Formula & Space group & System & Theory & Remark & Result & lab value \\
\hline
YSc$_2$In$_2$N$_5$ & I4/mmm & - & DFT (r2SCAN) & - & electron effective mass m* 0.38 m_e & - \\
Cd4SSe3 & Pmn21 & at 6 GPa & Hartree-Fock & - & V/N 27.4 A^3/atom & - \\
CaAgIn$_5$ & P4/mmm & - & DFT (LDA) & - & heat of formation -0.26 eV atom⁻¹ & - \\
VPd$_2$Ni$_2$ & C2/m & - & DFT-PBEsol & - & density of states within about 0.2 eV of the Fermi energy 1.230 states/eV per atom; Hill shear modulus 78.26 GPa; isotropic Young's modulus in the Voigt–Reuss–Hill (VRH) scheme 210.2 GPa; Poisson's ratio (Hill) 0.343; aggregate compressional wave velocity V$_P$ 5.684 km/s; polycrystalline shear wave velocity 2.779 km/s & - \\
BaZnTe2O7 & Ama2 & -3% biaxial strain in the (001) plane & DFT-PBEsol & - & strain energy 16.16 meV atom⁻¹; average of the two in-plane principal stresses (tension taken as positive) -6.384 GPa & - \\
PdSe2Br6 & P-1 & at 4 GPa & vdW-DF3-opt1 & - & computed E$_{gap}$ 0.69 eV & - \\
Fr$_2$K$_6$Te$_3$Se & Fmm2 & on the lattice of Fr2Rb6Te3Se & DFT (r2SCAN) & without LO-TO splitting & highest optical phonon frequency at Γ 119 1/cm & - \\
Ti$_3$SSe$_5$ & P3m1 & - & optPBE-vdW & - & V/N 22.5 A^3/atom & - \\
In$_4$AlP$_4$Sb & R3m & on the lattice of In4AlAs4Sb & DFT-PBEsol & without LO-TO splitting & highest optical phonon frequency at Γ 381 1/cm & - \\
CuHgGaTe$_3$ & Cm & - & DFT (r2SCAN) & - & average nearest-neighbor distance at the 4-coordinate Ga site 2.665 Å & - \\
Cd$_2$GeSe$_4$ & I$\bar{4}$2m & - & DFT (r2SCAN) & - & mean electronic dielectric constant ε$_∞$ 6.141; mean long-wavelength refractive index 2.478 & - \\
zircon-type HfSiO$_4$ & - & +3% biaxial strain in the (001) plane & DFT (r2SCAN) & without LO-TO splitting & highest optical phonon frequency at Γ 992 1/cm & unstrained HfSiO4 (I41/amd): highest zone-centre phonon = 1022 cm⁻¹ (powder, Raman spectroscopy) \\
ZrIr$_2$Fe & P4/mmm & - & vdW-DF-cx & - & magnetization M 0.45 Bohr magnetons per atom & - \\
chalcopyrite ZnGeAs$_2$ & I$\bar{4}$2d & - & DFT-PBEsol & - & V/N 22.4 A^3/atom & volume = 22.40 Å³/atom (diffraction) \\
Ag$_2$Ga$_2$S$_3$Te & C2 & - & DFT-PBEsol & - & V/N 22.9 A^3/atom & - \\
HgIn$_2$SeTe$_3$ & P1 & - & DFT-PBEsol & - & compression modulus 27 GPa & - \\
Mg4CuGa & I422 & +3% biaxial strain in the (100) plane & LDA (VWN) & - & density of states within about 0.2 eV of the Fermi energy 0.359 states/eV per atom & - \\
CsKH2Br4 & I422 & on the lattice of CsKH2Cl4 & DFT (LDA) & - & computed E$_{gap}$ 4.38 eV & - \\
Cd$_3$HgS$_3$Se & R3m & - & Stillinger-Weber (force field) & - & compression modulus 60 GPa & - \\
Li2HgBr4 & P-42m & - & hybrid DFT (HSE06) & - & computed smallest valence-to-conduction band gap at the same k-point 3.362 eV & - \\
Ba$_4$PBiO & I4mm & - & DFT-PBEsol & - & heat of formation -1.50 eV atom⁻¹ & - \\
LaAgO$_2$ & P6$_3$/mmc & - & hybrid DFT (HSE06) & - & computed smallest valence-to-conduction band gap at the same k-point 4.316 eV & - \\
LaPt4Pd & F-43m & - & hybrid DFT (HSE06) & - & computed E$_{gap}$ 0.00 eV & - \\
Al$_4$Se$_4$BrClI$_2$ & P1 & on the lattice of Al4Te4BrClI2 & SCAN0 & - & computed E$_{gap}$ 3.69 eV & - \\
LaHfRh$_2$ & P4/mmm & - & PET-OMat-S (machine-learned potential) & - & heat of formation -0.76 eV atom⁻¹ & - \\
MnCo$_2$Pb & Fm$\bar{3}$m & - & PBEsol+SOC & - & magnetization M 1.28 Bohr magnetons per atom & - \\
CoV & Pm-3m & - & DFT-PBEsol & - & density of states within about 0.2 eV of the Fermi energy 1.087 states/eV per atom; average electron speed at the Fermi level 2.610 10⁵ m/s; spin polarization near the Fermi level 66.07 %; max. atomic spin moment m$_s$ 1.179 Bohr magnetons & - \\
MgCd$_2$Se$_2$Te & Cm & - & PET-OMAD-S (machine-learned potential) & - & V/N 29.6 A^3/atom & - \\
ReOs & Pmma & - & PET-OMAD-S (machine-learned potential) & - & polycrystalline shear wave velocity 2.927 km/s; Debye characteristic temperature from elastic data 400.9 K & - \\
Zr$_3$WN$_4$ & Pmm2 & - & DFT-PBEsol & without LO-TO splitting & highest optical phonon frequency at Γ 657 1/cm & - \\
Zn$_3$In$_2$O$_6$ & R3m & +3% biaxial strain in the (0001) plane, other dimensions held & DFT-PBEsol & without LO-TO splitting & highest optical phonon frequency at Γ 608 1/cm & - \\
ilmenite-type CaSnO$_3$ & - & +1% biaxial strain in the (0001) plane & DFT-PBEsol & without LO-TO splitting & highest optical phonon frequency at Γ 591 1/cm & - \\